We ran PET-OMAD-S (machine-learned potential) on a germanium-on-magnesium substitution (Ge_Mg) (6-fold site) in Mg₂SiO₄ in #36 (substituted fraction x = 1/20) and found that its substitution energy E_sub is 5.02 eV.
We ran r2SCAN+rVV10 on the LiAgMoO₄ (100) surface in #82 (slab thickness = 10.1 Å) and found that its specific surface energy is 0.44 J m⁻².
We ran HSE06 on Re substituting for Ir in A15 Ti3Ir in Pm-3n (1 in 8) and found that its mean density of states in a window of roughly ±0.4 eV centred on EF is 0.914 states/eV per atom.
When Ir₅RhPt₂Al₈ in #69 is calculated with MS-PBEl, the theoretical energy band gap is 0.00 eV.
We ran PBEsol on the neutral scandium vacancy (V_Sc) in ScTiNi₄Ga₂ in #187 (32-site supercell) and found that its mean density of states in a window of roughly ±0.4 eV centred on EF is 0.726 states/eV per atom.
When GeBi₂Te₄ in #166 is calculated with CAM-B3LYP (remark: doubtful: the result may have an error that comes from the set-up or the analysis), the theoretical largest gap near EF is 2.824 eV and the theoretical gap between the highest occupied and lowest unoccupied levels is 2.824 eV. In the lab, it shows a band gap of 0.2 eV.
We ran r2SCAN+SOC on the Mg₄Au₃Ga (110) surface in #123 (slab thickness = 9.3 Å) (remark: doubtful: it includes the strain energy of another functional's geometry) and found that its specific surface energy is 0.85 J m⁻².
We ran LDA (VWN) on a nanosheet of ordered SnSe₁.₅S₀.₅ (remark: doubtful: it includes the strain energy of another functional's geometry) and found that its mixing enthalpy ΔH_mix with respect to SnS₂ and SnSe₂ in the same 2D structure is 4.325 meV/atom.
When the (0001) surface of TaNi3 in R-3m (12.8 Å film) is calculated with r2SCAN+rVV10, the specific surface energy is 2.71 J m⁻².
When ScCoZn in #157 is calculated with r2SCAN+rVV10, the mean density of states in a window of roughly ±0.4 eV centred on EF is 0.729 states/eV per atom.
We ran MVS on the (11-20) surface of AlSiCN in P3m1 (6.2 Å film) and found that its ionization potential is 5.50 eV.
We ran HSE06 on the LaRu₂SiAs (100) surface in #107 (slab thickness = 10.5 Å) and found that its mean density of states in a window of roughly ±0.2 eV centred on EF is 0.307 states/eV per atom.
We ran mTASK on the Mg₅Pt₂ (001) surface in #15 (slab thickness = 11.2 Å) and found that its mean density of states in a window of roughly ±0.2 eV centred on EF is 0.351 states/eV per atom.
We ran PBEsol on Rb₂Te₅ in #12 and found that its formation enthalpy is -0.52 eV per atom.
We ran HSE06 on GeF2 in P212121 and found that its theoretical largest gap near EF is 5.190 eV and its theoretical gap between the highest occupied and lowest unoccupied levels is 5.190 eV.
When TaNb₂Mo₉ in #71 is calculated with HSE06, the theoretical energy band gap is 0.00 eV.
We ran HISS on the (100) surface of In5P2AsSb2 in Imm2 (4.4 Å film) and found that its E_vac − E_CBM is 3.48 eV.
We ran PBEsol on the Pt₃Pd₂Zn₄ (11-20) surface in #164 (slab thickness = 4.3 Å) and found that its specific surface energy is 1.57 J m⁻².
We ran LDA on the U₂RuC₂ (001) surface in #139 (slab thickness = 18.5 Å) (remark: doubtful) and found that its E_vac − EF is 3.48 eV.
We ran PBEsol on a phosphorus-on-nitrogen substitution (P_N) (next to 1 Hf and 5 Ti) in HfZr₂Ti₅N₄ in #25 (substituted fraction x = 1/12) and found that its mean density of states in a window of roughly ±0.4 eV centred on EF is 0.527 states/eV per atom.
We ran r2SCAN+rVV10 on the neutral nitrogen vacancy (V_N) (site 2 of 3) in K₂BaCuN₆O₁₂ in #69 (pure-element reservoirs, 44-atom supercell) (remark: doubtful: it includes the strain energy of another functional's geometry) and found that its formation energy E_f is 1.19 eV.
We ran HSE06 on a carbon-on-silicon substitution (C_Si) in Ge₅Si in #155 (substituted fraction x = 1/8) (remark: doubtful: it includes the strain energy of another functional's geometry) and found that its substitution energy E_sub is 2.14 eV.
When Ca₂Cu₂AsSb in #187 is calculated with HSE12s (remark: doubtful: the average over energy may be far from the value at the Fermi level itself, and can even change the other way), the mean density of states in a window of roughly ±0.4 eV centred on EF is 0.083 states/eV per atom.
We ran HSE06 on the (100) surface of Ga5As4Sb in I-4 (18.2 Å film) and found that its ionization potential is 4.91 eV.
We ran SevenNet-0 (machine-learned potential) on MgCoNi₂N in #123 and found that its average volume per atom is 11.0 Å³/atom.
We ran r2SCAN on the (100) surface of Ni2AuIn in I-4m2 (3.8 Å film) and found that its average nearest-neighbor distance ⟨dNN⟩ is 2.510 Å, its slab thickness between the outermost nuclei is 3.303 Å and its shortest interatomic distance is 2.357 Å.
When a zirconium-on-scandium substitution (Zr_Sc) in ScPtNiSn in #216 (substituted fraction x = 1/8) is calculated with PBEsol, the lattice parameter a is 6.384 Å, the average distance from the dopant site to its 8 nearest neighbors is 2.727 Å and the relative change in mean atomic volume is 0.520 %.
We ran TM on the ZrNbNiP (010) surface in #11 (slab thickness = 8.9 Å) and found that its E_vac − EF is 3.83 eV.
When the double perovskite La₂MnNiO₆ (010) surface in #14 (slab thickness = 5.4 Å) is calculated with HSEsol, the theoretical energy band gap is 1.98 eV. Experimentally, La2MnNiO6 (P21/c) has an optical gap of 1.42 eV (assuming direct allowed transitions, at an unstated temperature, from a Tauc plot of absorption, on a polycrystal).
We ran N12 on Ge substituting for As in BaTiAs2O8 in C2/m (1 in 8) and found that its theoretical gap between the highest occupied and lowest unoccupied levels is 0.504 eV.
When the Fe₅Ir (101) surface in #123 (slab thickness = 10.7 Å) is calculated with HSE06, the mean density of states in a window of roughly ±0.2 eV centred on EF is 0.360 states/eV per atom, the spin polarization P close to the Fermi level is -29.02 % and the maximum atom-resolved spin moment is 3.400 Bohr magnetons.
We ran PBEsol on rock salt YP and found that its mean density of states in a window of roughly ±0.4 eV centred on EF is 0.115 states/eV per atom.